Calculated properties

Calculations on the (11-20) surface of SnSi4C3Ge2 (R3m) (3.5 Å film) with DFT-PBE yield an ionization potential of 4.63 eV. Calculations on a sheet of MgCdI4 (C2/m) (4 layers) with DFT (LDA) yield an ionization potential of 6.53 eV. Calculations on the (001) face of MgTa<sub>2</sub>O<sub>6</sub> (magnesium ditantalate) (P4<sub>2</sub>/mnm) (4.6 Å film) with DFT-PBEsol yield an ionization potential of 7.31 eV. Calculations on the (010) face of Ta<sub>2</sub>O<sub>5</sub> (ditantalum pentoxide) (Cmmm) (19.5 Å film) with DFT-PBEsol yield an ionization potential of 5.64 eV. With HSE06@PBE, we obtain for a two-dimensional structure of MgO<sub>6</sub>Sn<sub>5</sub> (Pmm2) (2 layers) (remark: doubtful) an ionization potential of 4.97 eV. With DFT-PBEsol, we obtain for the (11-20) face of Cd<sub>2</sub>SeTe (R3m) (4.5 Å film) an ionization potential of 5.54 eV. With rev-vdW-DF2, we obtain for a two-dimensional structure of PS<sub>3</sub>Sn (R-3) (1 layer) an ionization potential of 5.97 eV. With rev-vdW-DF2, we obtain for the (100) face of Al<sub>2</sub>As<sub>2</sub>In<sub>3</sub>Sb<sub>3</sub> (Imm2) (6.7 Å film) an ionization potential of 4.74 eV. In the lab, SnO2 (rutile, P42/mnm) shows an ionisation energy of 8.5 eV. With DFT (r2SCAN), we obtain for the (110) face of rutile tin(IV) oxide (P4<sub>2</sub>/mnm) (10.1 Å film) an ionization potential of 7.57 eV. Calculations on the (100) face of CdKSb (P4/nmm) (4.8 Å film) with DFT (r2SCAN) yield an ionization potential of 2.98 eV. In experiments on GeSe (orthorhombic (GeS-type, Pnma)), the ionisation energy is 5.47 eV (photoemission). With rev-vdW-DF2, we obtain for a sheet of alpha-GeSe (Pnma) (3 layers) an ionization potential of 4.72 eV. With PW91, we obtain for the (100) face of AlAs<sub>2</sub>Ga<sub>2</sub>P (I-4m2) (7.9 Å film) an ionization potential of 5.24 eV. Calculations on a (001) film of ZrGeO4 (about 10 Å thick) with DFT-PBEsol yield an ionization potential of 7.52 eV. Calculations on a two-dimensional structure of Bi<sub>2</sub>GaSbTe<sub>6</sub> (Cm) (2 layers) with DFT (LDA) (remark: doubtful) yield an ionization potential of 5.14 eV. With SCAN, we obtain for the (001) face of rock-salt lead monoselenide (12.4 Å film) an ionization potential of 4.62 eV. With vdW-DF-cx, we obtain for the (010) face of As<sub>4</sub>GaIn<sub>3</sub> (Cm) (10.6 Å film) an ionization potential of 4.83 eV. With DFT-PBE, we obtain for the (100) face of BaFe<sub>2</sub>O<sub>8</sub>P<sub>2</sub> (P-1) (8.1 Å film) an ionization potential of 4.59 eV. Experiment gives GaS (P63/mmc) an ionisation energy of 6.5 eV (ultraviolet photoemission in ultrahigh vacuum). Calculations on a two-dimensional structure of GaS (gallium monosulfide) (P-6m2) (4 layers) with DFT (LDA) (remark: doubtful: the cell may not be fully relaxed) yield an ionization potential of 5.64 eV. Calculations on the (110) face of rock-salt sodium hydride (11.9 Å film) with r2SCAN+D3(BJ) yield an ionization potential of 4.30 eV. With PW91, we obtain for a sheet of SnGeBi4Te8 (C2/m) (2 layers) an ionization potential of 4.72 eV. With DFT (LDA), we obtain for the V<sub>Se</sub> (q = 0) defect in a sheet of GaSe (gallium monoselenide) (64-atom cell) an ionization potential of 5.61 eV. Calculations on the (010) face of monoclinic zirconium(IV) oxide (7.8 Å film) with DFT-PBEsol yield an ionization potential of 3.67 eV. Calculations on a two-dimensional structure of BN (boron nitride) (P-6m2) (4 layers) with DFT-PBEsol (remark: doubtful) yield an ionization potential of 5.95 eV. With HSEsol, we obtain for a two-dimensional structure of CdCl<sub>6</sub>Ti (C2) (2 layers) an ionization potential of 8.74 eV. With DFT (r2SCAN), we obtain for the (11-20) face of AlInPSb (R3m) (4.3 Å film) an ionization potential of 5.55 eV. Calculations on the (100) surface of In3As2Sb (I-4m2) (6.6 Å film) with DFT (LDA) yield an ionization potential of 4.82 eV. With DFT (r2SCAN), we obtain for the (100) face of Cd<sub>2</sub>SSe (Pmn2<sub>1</sub>) (4.2 Å film) an ionization potential of 6.11 eV. Calculations on the (001) face of β-NOTa (10.1 Å film) with HSE06@PBE yield an ionization potential of 7.64 eV. Calculations on a sheet of BiSbSTe2 (R3m) (3 layers) with PBE+D3(BJ) (remark: doubtful) yield an ionization potential of 5.65 eV. Calculations on the (11-20) face of CdMgS<sub>2</sub> (R3m) (8.1 Å film) with HSEsol yield an ionization potential of 6.98 eV. Calculations on a two-dimensional structure of AgBP<sub>2</sub>S<sub>6</sub> (C2) (1 layer) with rVV10 yield an ionization potential of 5.82 eV. With DFT-PBEsol, we obtain for the (311) face of alpha-elemental tin (11.8 Å film, hydrogen-capped) an ionization potential of 4.69 eV.